Calculated properties

When ordered In0.5Al0.5P in Pmc2_1 is calculated with DFT-PBEsol, the length of lattice vector a is 3.996 Å, the cell length b is 6.923 Å and the unit-cell edge length c is 6.575 Å.
We ran DFT-PBEsol on tetragonal silicon disulfide in I-42d and found that its length of lattice vector a is 5.502 Å, its unit-cell edge length c is 8.605 Å, its ρ is 2.351 g/cm3, its avg. NN distance r_NN is 2.141 Å and its minimum interatomic distance is 2.141 Å. In the lab, it shows a = 5.42, c = 8.718 Å (X-ray diffraction). In the lab, SiS2 (orthorhombic, Ibam) shows a density of 2.02 g/cm³.
We ran DFT-PBE on AgCuIn4 in I422 and found that its length of lattice vector a is 6.775 Å and its unit-cell edge length c is 5.727 Å.
We ran DFT-PBEsol on AlGaZnO4 in Cm and found that its length of lattice vector a is 5.411 Å, its cell length b is 3.123 Å, its unit-cell edge length c is 8.755 Å, its ρ is 5.186 g/cm3, its avg. NN distance r_NN is 1.925 Å and its mean nearest-neighbour (NN) distance of aluminum for a coordination number of 6 is 2.018 Å.